Computed values

Ti2Ge [#227] | LAK | calculated band gap 0.00 eV
FeCoB2 [Amm2] | LDA | average DOS within approximately ±0.2 eV of the Fermi level 0.676 states/eV per atom | avg. Fermi velocity vF 1.844 10⁵ m/s | largest local spin magnetic moment μ_spin 0.000 Bohr magnetons | spin polarization near the Fermi level -30.11 %
KSrCO3F [#187], (11-20) plane strained biaxially by +3% | PBE | volume 17.4 Å^3/atom [experiment: unstrained KSrCO3F (P-6m2): volume 16.07 Å³/atom (293 K, diffraction)]
CoCuZnAl [#99], external pressure of 8 GPa | PBE | cell parameter a 2.839 Å | lattice parameter c 5.881 Å | mass per unit volume 7.528 g/cc | mean NN distance 2.454 Å | average nearest-neighbor distance at the 12-coordinate Co site 2.577 Å
Li4In3GaSe8 [#160], (0001) plane strained biaxially by +1% | PBE | E(ε) − E(0) 1.089 meV atom⁻¹ | mean biaxial stress (tension positive) 0.734 GPa
ZrTi6PtSi8 [#6], external pressure of 2.5 GPa | PET-OMAD-S (machine-learned potential) | volume 14.6 Å^3/atom
Cr4AlS8 [#216] | PET-OMat-S (machine-learned potential) | aggregate compressional wave velocity VP 6.126 km/s | vt (polycrystal) 3.675 km/s | θD from elastic constants 478.5 K
Mg3Zn2O5 [#12], uniaxially strained by -3% along [001] | PBEsol | longest O bond length in the first coordination shell 2.125 Å | mean lateral strain ε_lat 0.722 %
α′-NaV2O5 | HSE06 | calculated band gap 1.18 eV [experiment: optical gap 0.9 eV (single crystal, 300 K, ellipsometry)]
In2Ga2P3As [#160], uniaxially strained by -3% along [0001] | MACE-MPA-0 (machine-learned potential) | volume 24.1 Å^3/atom
In3GaSb4 [#8], (001) plane strained biaxially by -1% | PBE | E(ε) − E(0) 1.425 meV atom⁻¹ | mean biaxial stress (tension positive) -0.668 GPa
Pb5Ge11 [#156], (0001) plane strained biaxially by +3% | PBEsol | volume 29.2 Å^3/atom
Si4C [#8] | GFN1-xTB (tight binding) | volume 17.4 Å^3/atom
ZrSi5N8 [#6], biaxially strained by -2.4% in the (100) plane, cell otherwise fixed | PBE | calculated direct band gap 2.708 eV
WOSe [#187], uniaxially strained by -1.5% along [0001] | rev-vdW-DF2 | mean lateral strain ε_lat 0.069 %
BiMn2SbO6 [#8] | SCAN (remark: doubtful: it includes the strain energy of another functional's geometry) | ΔEf -1.66 eV per atom
Li6ZnCl8 [#225] | PBE (remark: doubtful) | hole conductivity effective mass (directional harmonic mean) 1.642 m0
HfTiSi4 [F222] | PBEsol | average DOS within approximately ±0.2 eV of the Fermi level 0.354 states/eV per atom
rock salt RbCl [#225], (001) plane strained biaxially by -1.5% | PBE | calculated direct band gap 4.907 eV [experiment: unstrained RbCl (NaCl type, Fm-3m): band gap 8.2 eV]
Ti2CGe MAX phase | r2SCAN | average DOS within approximately ±0.2 eV of the Fermi level 0.396 states/eV per atom
wurtzite CuCl [P63mc] | PBE0 | calculated band gap 2.45 eV [experiment: CuCl (γ, cubic): band gap 3.4 eV (direct, at low temperature)]
PdAuSn8 [#21], (001) plane strained biaxially by +2% | r2SCAN | mean biaxial stress (tension positive) 1.626 GPa
Cd5ZnO6 [#164] | HSE06 | calculated band gap 1.02 eV [experiment: Cd5ZnO6 (alloy, Fm-3m): band gap 1.09 eV (film, ARPES)]
cubic Sr2NiWO6 [Fm-3m] | rSCAN | largest local spin magnetic moment μ_spin 1.656 Bohr magnetons [experiment: Sr2NiWO6 (tetragonal B-site ordered double perovskite, I4/m): ordered moment 1.9 μB (for Ni, 1.5 K, neutron powder diffraction)]
Ru3NiCuAl3 [#38], (001) plane strained biaxially by -0.5% | MACE-MPA-0 (machine-learned potential) | volume 13.1 Å^3/atom
GaBP2 [R3m], -1% uniaxial strain along [0001] | PBEsol | calculated direct band gap 1.188 eV
Fe6GaSn [P4/mmm], +0.75% shear strain between [100] and [001] | PBEsol | mean NN distance 2.542 Å | shortest Sn nearest-neighbour distance 2.617 Å | longest Sn bond length in the first coordination shell 2.659 Å
CuCo3 [#166] | SevenNet-0 (machine-learned potential) | volume 11.1 Å^3/atom
Co3Cu4Al [P3m1] | EAM (force field) | elastic tensor component C44 30.80 GPa
Pb2ZrNbO6 [#99] | MACE-MPA-0 (machine-learned potential) | compression modulus 107 GPa
Hf2Zr5N7 [#12], (010) plane strained biaxially by +2.4% | LAK | average DOS within approximately ±0.4 eV of the Fermi level 0.305 states/eV per atom
LiSr3TaO6 [#167] | r2SCAN+D3(BJ) | volume 13.9 Å^3/atom